DFT results

corundum-type In2O3 (#167), gallium-on-indium substitution (Ga_In), 1 in 12 by PET-OMat-S (machine-learned potential) → substitution energy -0.29 eV
AlCu2O4Sc (#164), fluorine-on-oxygen substitution (F_O) (next to 1 Cu), 1 in 16 by DFT-PBEsol → substitution energy 1.55 eV
Rh2Si2Y (#139), cobalt-on-rhodium substitution (Co_Rh), 1 in 10 by DFT-PBEsol → density of states within about 0.4 eV of the Fermi level 0.445 states/eV per atom
GeSi3Ti2 (#5), hafnium-on-titanium substitution (Hf_Ti) (next to 3 Ge and 7 Si), 1 in 12 by DFT-PBE → substitution energy 0.26 eV
L10 NiPd (#123) by MEAM (force field) → bulk modulus 188 GPa
SnGeO4 (P21/c), (001) surface, 7.5 Å film by DFT-PBE → electron affinity 6.61 eV
TaNbW2 (P2/m) by DFT-PBE → lattice constant a 2.811 Å, lattice constant b 4.570 Å, lattice constant c 5.365 Å, β of the conventional cell 99.72 °
AlAs4Ga2In(11-20) slab (#160), 10.3 Å film by AM05 → ionization potential 4.88 eV
rutile-type MoO2(001) slab, 4.0 Å film by DFT (r2SCAN) (remark: doubtful: it includes the strain energy of another functional's geometry) → surface energy 1.65 J/m²
S7SeV2W2 (#6), chlorine-on-sulfur substitution (Cl_S) (site 4 of 7), 7.14% Cl by DFT (LDA) (remark: doubtful) → density of states within about 0.4 eV of the Fermi level 0.367 states/eV per atom
NbWO4 (P-421m) by DFT (r2SCAN) → energy of formation -2.44 eV per atom
GeSi2 (#12), neutral silicon vacancy defect (Vac_Si) (next to 2 Ge and 2 Si), under -3% of biaxial strain in the (001) plane ({311} on the underlying cubic axes), 36-atom cell by DFT (LDA) → theoretical gap between filled and empty levels 0.000 eV
ZrSiSe (P4/nmm) by DFT-PBEsol → volume 18.0 Å³ per atom [lab value: volume = 18.30 Å³/atom (diffraction)]
BiSb3Se4Te2 (#6) by PBE+D3(BJ) (remark: doubtful: the gap is so narrow that the bands may be inverted) → hole mass (harmonic mean over directions) 0.114 m_e
B2Co2FeNi (#8) by DFT-PBEsol → density 8.287 g/cm³, mean distance to the nearest neighbour 2.101 Å, lattice constant a 6.929 Å, lattice constant b 4.172 Å, lattice constant c 4.938 Å, β of the conventional cell 134.5 °
BiGe2SbTe5(010) slab (#8), 6.1 Å film by hybrid DFT (HSE06) → theoretical smallest direct gap 0.893 eV
PtSn4 (#68) by DFT (r2SCAN) → lattice constant a 6.481 Å, lattice constant b 11.51 Å, lattice constant c 6.431 Å, density 9.272 g/cm³, mean distance to the nearest neighbour 2.799 Å, mean distance from Pt to its 8 nearest neighbours 2.809 Å [lab value: a = 6.418, b = 11.366, c = 6.384 Å (orthorhombic PtSn4, Ccce setting, diffraction refinement, on the paper's own axes)]
CuPt-ordered AsGa2P (#160) by PET-OMat-S+D3(BJ) (machine-learned potential) → volume 21.5 Å³ per atom
AlInO3 (#155), nitrogen-on-oxygen substitution (N_O) (4-fold site), 16.7% N by DFT-PBE (remark: doubtful) → largest spin moment on one atom 0.491 μB
CoFe7 (#229), zinc-on-iron substitution (Zn_Fe) (next to 8 Fe), 14.3% Zn by DFT-PBEsol → lattice constant a 5.652 Å, mean distance from the doped site to its 8 nearest neighbours 2.448 Å, change in volume per atom 2.964 %
C6LiNa5(010) slab (#44), 12.1 Å film by DFT-PBEsol → ionization potential 4.69 eV
Zn6S4SeTe (P3m1), neutral S vacancy (site 2 of 4), 36-atom cell by HSE06@PBE → theoretical widest gap near the Fermi level 1.096 eV, theoretical gap between filled and empty levels 1.096 eV
InGaAsSb (R3m), (11-20) surface, 8.8 Å film by PET-MAD-S 1.6 (machine-learned potential) → surface energy 0.55 J/m²
Hf2NiRu(110) slab (#225), 6.8 Å film by DFT-PBE → surface energy 1.75 J/m²
face-centered cubic Pt by DFT-PBE → density of states within about 0.2 eV of the Fermi level 1.838 states/eV per atom, mean Fermi velocity 4.193 10⁵ m/s
Ge2Si2TaTi(110) slab (#22), 6.3 Å film by DFT-PBEsol → mean distance to the nearest neighbour 2.456 Å, distance between the film's outermost nuclei 5.951 Å, shortest distance between two atoms 2.409 Å
Al3Zn(111) slab (#221), 7.0 Å film by DFT-PBEsol (remark: doubtful: it includes the strain energy of another functional's geometry) → surface energy 0.88 J/m²
InBP2 (P3m1) by DFT-PBE → lattice constant a 3.654 Å, lattice constant c 6.363 Å, density 4.234 g/cm³, mean distance to the nearest neighbour 2.142 Å, shortest distance between two atoms 1.959 Å
Mo3N4Ta, slab model of the (10-10) surface, about 7 Å thick by DFT-PBEsol → work function 4.63 eV
Sn (#194), substitutional phosphorus atom (P_Sn) (site 1 of 2), 3.12% P by AM05 → density of states within about 0.4 eV of the Fermi level 0.139 states/eV per atom
InN2Sc (#156), oxygen-on-nitrogen substitution (O_N) (site 4 of 6), 1 in 18 by DFT (r2SCAN) → substitution energy -2.18 eV
Ge3Sn(11-20) slab (#160), 8.3 Å film, hydrogen-capped by DFT-PBEsol → theoretical smallest direct gap 0.943 eV